DFT results

Q: What does r2SCAN give for tetragonal V2B in #87?
A: The bulk modulus is 252 GPa.

Task: estimate the r²SCAN+rVV10 result for the (104) surface of tetragonal Zr4AuIn3 in #123.
Answer: surface energy 1.64 J/m²

In the lab, CuAlTe2 (I-42d) shows a band gap of 2.06 eV (approximate), a band gap of 2.18 eV (single crystal, 80 K, absorption edge from transmission and reflection) and a density of 5.5 g/cm³ (chalcopyrite).
Task: estimate the HSEsol result for chalcopyrite CuAlTe2.
Answer: calculated least direct gap 2.23 eV, calculated band gap with spin-orbit coupling 2.02 eV, density 5.36 g/cm³ and energy above competing phases -70 meV/atom

Task: estimate the r²SCAN+rVV10 result for the (0001) surface of trigonal Ge2As2Te5 in #164.
Answer: ionization potential 4.88 eV

Task: estimate the r²SCAN+rVV10 result for monoclinic K3TiS3 in #12.
Answer: net magnetic moment 0.00 μB per atom

Q: What does strained cells' levels (r²SCAN, without spin-orbit coupling) give for rhombohedral Cd5Te4S in #160?
A: The holes' deformation potential is 2.6 eV.

Task: estimate the r2SCAN result for orthorhombic Ca2YO3 in #71.
Answer: London penetration depth without defects in r2SCAN, with any correction for spin-orbit coupling 49 nm, coherence length without defects in r2SCAN, with any correction for spin-orbit coupling 1668 nm, product of λ and the phonons' mean square energy in r2SCAN, with any correction for spin-orbit coupling 502 meV², logarithmic mean energy of the phonons that couple in r2SCAN, with any correction for spin-orbit coupling 33.2 meV and depairing current density without defects 2.49 MA/cm²

Task: estimate the phonons alone in PBEsol, with the spins held in order, at 300 K result for tetragonal NbMn2Ni9 in #123.
Answer: phonon-limited resistivity at 300 K 26.56 μΩ cm and phonon-limited mean free path of electrons at 300 K 6.3 nm

Q: What does HSE06 give for chalcopyrite CuBSe2 in I-42d?
A: The calculated band gap is 2.38 eV.

Task: estimate the HSE06 result for Ag7Te2Br3 in Cmc21.
Answer: calculated least direct gap 1.77 eV

Task: estimate the an optimally tuned hybrid (PBE-based) result for monoclinic In2AlP3 in #9.
Answer: tuned share of exact exchange at short range 25.6 % and spread of the Wannier function that it's tuned on 3.28 Å²

Task: estimate the r2SCAN result for orthorhombic Ti8Rh7Al15 in #44.
Answer: width of the hyperbolic range of photon energy 0.00 eV, chroma C* 3, lightness L* 74, redness a* 3, yellowness b* 0.0 and least plasma energy over polarisations 1.32 eV